We ran r2SCAN+rVV10 on Y2ThGeSe3 [Cc] and found that its magnetization M is 0.00 μ_B/atom. We ran r2SCAN+rVV10 on SnZnSr [P6₃/mmc] and found that its volume per atom is 27.7 Å³/atom. We ran DFT (PBE) on NiTa₂B₂ [P4/mbm] and found that its crystal density is 13.01 g/cm^3, its signed distance to the hull of all other phases (positive above) is 58 meV per atom, its atomization energy per atom is 7.35 eV per atom and its electronic density of states at the Fermi level N(EF) is 0.52 per eV per atom. When PbW2O7 [Fmm2] is calculated with r2SCAN meta-GGA, the magnetization M is 0.00 μ_B/atom. We ran r2SCAN+rVV10 on calcium zirconium hexafluoride [P2₁/m] and found that its hydrolysis energy (forming HF) is 0.85 eV per H₂O. When gadolinium orthoniobate [I4₁/a] is calculated with r2SCAN+rVV10, the magnetization M is 0.00 μ_B/atom. When Sn₄SrK₂ [C2/c] (spin polarisation off) is calculated with DFT (PBE), the theoretical E_gap is 0.79 eV. When Tm2Ir3Cu [P63/mmc] is calculated with r2SCAN meta-GGA, the volume per atom is 17.0 Å³/atom. When trirutile V₂LiF₆ is calculated with r2SCAN meta-GGA, the crystal density is 3.69 g/cm^3, the atomization energy per atom is 5.03 eV per atom and the electronic density of states at the Fermi level N(EF) is 0.31 per eV per atom. We ran G0W0 from r2SCAN on AlNaSeCl₂ [Ima2] and found that its offset of the lowest direct bandgap above the fundamental bandgap in one-shot GW before excitonic corrections is 0.02 eV. When MnNbAs [Pnma] is calculated with DFT-LDA, the heat of formation is -0.48 eV per atom. We ran HSE06 hybrid DFT on Na2LiSe3 [Pm] (no spin) and found that its theoretical Eg^dir is 1.79 eV and its crystal density is 3.29 g/cm^3. When sodium iron trifluoride [Cmcm] is calculated with r2SCAN+rVV10, the volume per atom is 11.4 Å³/atom. In experiments on NaFeF3 (Cmcm), the volume is 11.95 Å³/atom (300 K, diffraction). We ran r2SCAN+rVV10 on SnBaTl₄Te₄ [R3̄m] and found that its bulk modulus K is 25 GPa. We ran DD-r2SCANH with spin-orbit coupling on stannite CuZn2GaSe4 [I-42m] and found that its theoretical E_gap is 1.89 eV. When ReTiBa₂O₆ [P6₃mc] is calculated with r2SCAN meta-GGA, the magnetization M is 0.00 μ_B/atom. We ran r2SCAN+U on Fe₄ErBaO₇ [C2] (remark: 4f moments left out) and found that its magnetization M is 0.00 μ_B/atom. When SnBaLi₂S₄ [I4̄2m] is calculated with r2SCANh, the heat of formation is -1.48 eV per atom. When Na2CdSn [P63/mmc] is calculated with r2SCAN+rVV10, the magnetization M is 0.00 μ_B/atom. We ran r2SCAN meta-GGA on RbFeOHF₃ [Pnma] and found that its signed distance to the hull of all other phases (positive above) is 15 meV per atom. When carbon [P6/mmm] is calculated with r2SCAN+D3, the heat of formation is 0.01 eV per atom. In the lab, C (diamond, Fd-3m) shows a formation enthalpy of 1.9 kJ/mol. We ran DFT (PBE) on NbOsSi [Ima2] and found that its heat of formation is -0.56 eV per atom. We ran r2SCAN meta-GGA on PbCs₄O₄ [P1̄] and found that its theoretical E_gap is 2.32 eV. We ran DFT (PBE) on Cs3AlF6 [Fm-3m] and found that its theoretical E_gap is 6.25 eV.